Simulation summary

With SCAN, we obtain for YMgPd₆ in P4/mmm (remark: doubtful: it includes the strain energy of another functional's geometry) a heat of formation of -0.69 eV/atom.
Calculations on Ge₂SSeTe₂ in P3m1 with rVV10+SOC yield a DOS within ~0.2 eV of E_F of 0.699 states/eV per atom.
With LDA, we obtain for molybdenum diarsenide in C2/m (C2 before optimization) (remark: doubtful: it includes the strain energy of another functional's geometry) a heat of formation of -0.31 eV/atom.
With r2SCAN+rVV10, we obtain for La₂Co₄SbAs₃ in Amm2 a heat of formation of -0.71 eV/atom.
With MACE-MPA-0 (machine-learned potential), we obtain for ZrWS₄ in P6̄m2 (remark: doubtful: it includes the strain energy of another functional's geometry) a heat of formation of -0.98 eV/atom.
Calculations on KBrCl₂ in R3̄m ([11̄00]–[0001] shear strain: +4.5%) with r²SCAN yield a static k value of 6.1.
With r²SCAN, we obtain for In₄AlGaAs₄Sb₂ in P1 a wavenumber of the lowest-lying optical phonon at the Brillouin zone centre (negative if imaginary) of 43.49 cm⁻¹.
Calculations on TaRh2Al3 in P4/mmm with r²SCAN yield a unit-cell parameter a of 2.940 Å, a unit-cell parameter c of 9.931 Å, a D_calc of 9.050 g/cm^3, an average nearest-neighbor distance of 2.612 Å and a Ta–neighbour distance averaged over the 12 closest atoms of 2.881 Å.
With r²SCAN, we obtain for LiSmS₂ in R3̄m a net magnetic moment μ of 1.25 μB per atom.
Calculations on eta-manganese(II) nitride (-1.5% (001) biaxial strain) with r2SCAN+rVV10 yield a DOS within ~0.4 eV of E_F of 0.349 states/eV per atom, a maximum local spin moment of 3.402 μB, an E_strain of 4.642 meV per atom and an average in-plane stress (tensile positive) of -4.469 GPa. Measurements on unstrained Mn3N2 (I4/mmm) find an ordered moment of 3.4 μB (for Mn, 11 K, neutron powder diffraction).
Calculations on Zr₂Rh₃Si in R3̄m with GGA-PBEsol yield a volume of 15.6 Å³ per atom.
Calculations on Pt₃Cd in P6̄m2 with r²SCAN yield a volume of 16.1 Å³ per atom.
Calculations on C15 TaV₂ in Fd3̄m with rMS-RPBEl yield a volume of 14.9 Å³ per atom. Experiment gives TaV2 (Fd-3m) a volume of 15.29 Å³/atom (diffraction).
Calculations on Na₂AgTlBr₂Cl₄ in P1 with r²SCAN yield a volume of 26.6 Å³ per atom.
With LAK, we obtain for Y₃Al₄Ge₂ in P6̄2m a DOS within ~0.2 eV of E_F of 0.401 states/eV per atom.
With r²SCAN, we obtain for BeCu₂SiS₄ in I4̄2m a static k value of 8.6.
With BEEF-vdW, we obtain for W3VC4 in Pmm2 a calculated bandgap of 0.00 eV.
Calculations on Ti₆AlInN₂ in Fm3̄m with LDA (VWN) (remark: doubtful: it includes the strain energy of another functional's geometry) yield an E_mix (ref. Ti₃InN and Ti₃AlN, both Pm3̄m) of 5.769 meV per atom.
Calculations on Mn3FeAg2Al6 in I4mm with PET-OMat-S (machine-learned potential) yield a K_0 of 116 GPa.
Calculations on ScPd₂Zn₃ in P4mm with HSE yield a volume of 15.7 Å³ per atom.
Calculations on Ba₂Zn₄Al₂SiGe in Amm2 with r²SCAN (remark: without LO-TO splitting) yield an ω_max(Γ) of 324 cm⁻¹.
With GGA-PBEsol, we obtain for germanium diselenide in I4̄2d (+3% (110) biaxial strain) (remark: without LO-TO splitting) an ω_max(Γ) of 286 cm⁻¹.
Calculations on Sc2Se2Te in Immm with LDA yield a volume of 24.9 Å³ per atom.
With TPSSh, we obtain for YLuNi₂Sb₂ in P4̄m2 (2/2 SL) a calculated bandgap of 0.45 eV.
Calculations on Si5GeSn4 in I-4m2 with PET-OMat-S (machine-learned potential) yield a K_0 of 55 GPa.
Calculations on ZrCo₂P₂ in P3̄m1 (4.5 GPa) with r²SCAN yield a DOS within ~0.2 eV of E_F of 0.793 states/eV per atom.
Calculations on PoTeCl₂ in C2/m with HSE06+D3(BJ) yield a harmonic mean of the directional hole effective masses of 0.471 mₑ, an ω_max(Γ) of the simulation cell of 304.5 cm⁻¹ and an E_mix (ref. PoCl and TeCl, both C2/m) of -5.773 meV per atom.
Calculations on half-Heusler HfPdSn (ε_biax = +2.4% in the (111) plane, all other strains zero) with HSE yield a calculated direct gap E_g,dir of 1.637 eV.
Calculations on Heusler ScCu₂In in Fm3̄m with r²SCAN yield a DOS within ~0.2 eV of E_F of 0.347 states/eV per atom and an average v_F of 6.257 10⁵ m/s.
With rev-vdW-DF2, we obtain for Pt3Zn in Cmmm a heat of formation of -0.32 eV/atom.
Calculations on Sr₄Sc₄In₃Ga in I4mm (uniaxially strained by +2% along [110]) with r²SCAN (remark: without LO-TO splitting) yield an ω_max(Γ) of 230 cm⁻¹.
Calculations on InAl5P6 in C222 with HSE yield a volume of 21.3 Å³ per atom.